LuCo₃B₂ (lutetium cobalt boride) (P6/mmm); rVV10; cell length a: 4.966 Å; unit cell dimension c: 3.031 Å [measured: a = 4.959, c = 3.035 Å (298 K)]
Cs3Cu2I5 (Pnma), on the r2SCAN+rVV10 structure; hybrid DFT (HSE06); computed minimum direct band gap: 3.86 eV [measured: optical gap 4.1 eV (300 K, lowest peak of the photoluminescence excitation spectrum)]